Computed values

formula; space group; experiment; functional; bulk modulus [GPa]
TaN; P-62m; bulk modulus = 288 GPa (powder, synchrotron X-ray diffraction in a diamond anvil cell); DFT (r2SCAN); 327
SrPb2; P-3m1; -; DFT (r2SCAN); 33
orthorhombic GeOF2; Pna21, no. 33; -; DFT (r2SCAN); 12
orthorhombic MgGeAsP; I212121, no. 24; -; DFT (r2SCAN); 65
triclinic AuAg3La4Te8; P1, no. 1; -; DFT (r2SCAN); 43
rhombohedral ScYLiNaSeS3; R-3m, no. 166; -; DFT (r2SCAN); 51
tetragonal Zr7CeO16; I-4m2, no. 119; -; DFT (r2SCAN); 185
tetragonal Sn2HgMgP4; I-42m, no. 121; -; r2SCAN+rVV10; 67
monoclinic FeAsO4 (ferric arsenate); P2/c, no. 13; -; r2SCAN+U; 221
rhombohedral Ge5Te4I; R-3m, no. 166; -; r2SCAN+rVV10; 47
triclinic Ta4OsCs5OF29; P1, no. 1; -; r2SCAN+rVV10; 20
monoclinic ZrScLaBaO6; C2/m, no. 12; -; DFT (r2SCAN); 160
monoclinic In4SnP4F24Cl2; C2, no. 5; -; r2SCAN+rVV10; 14
trigonal Bi2SnSb2; P-3m1, no. 164; -; DFT (r2SCAN); 31
monoclinic Al3MgCa2Si3P; Pm, no. 6; -; DFT (r2SCAN); 64
B1 potassium hydride; -; bulk modulus = 15.6 GPa (powder, high-pressure X-ray diffraction); DFT (r2SCAN); 15
hexagonal Os3W; P63/mmc, no. 194; -; DFT (r2SCAN); 399
cubic BiNa3Se3; P213, no. 198; -; r2SCAN+rVV10; 25
tetragonal Mo2Lu2O7; I41/a, no. 88; -; r2SCAN+U; 201
hexagonal Sr3C6F5; P-6m2, no. 187; -; DFT (r2SCAN); 116
hexagonal FeN (iron mononitride); P63mc, no. 186; FeN (P63/mmc): bulk modulus = 198 GPa (synchrotron powder XRD in a diamond anvil cell); DFT (r2SCAN); 167
tetragonal IrO2 (iridium oxide); P42/mnm, no. 136; -; DFT (r2SCAN); 299
tetragonal Sr8Sb4SeS; I-4, no. 82; -; r2SCAN+rVV10; 35
trirutile WV2O6; -; -; r2SCAN+U+rVV10; 232
TaNb9O; P4/mmm; -; DFT (r2SCAN); 186
cubic Al12Mg13Ca4; I-43m, no. 217; -; DFT (r2SCAN); 50
cubic SnInNb6; Pm-3, no. 200; -; DFT-PBEsol; 172
hexagonal VS (vanadium monosulfide); P63/mmc, no. 194; -; DFT (r2SCAN); 97
tetragonal lanthanum dicarbide; -; bulk modulus = 76.3 GPa (tetragonal CaC2-type, 300 K, synchrotron powder XRD in diamond anvil cell); DFT (r2SCAN); 97
triclinic Pt2MnCuO7; P-1, no. 2; -; r2SCAN+U; 193
NaMg4V3O12; I-42d; -; DFT (r2SCAN); 118
tetragonal Al3Ru2ReGe2; P4mm, no. 99; -; DFT (r2SCAN); 202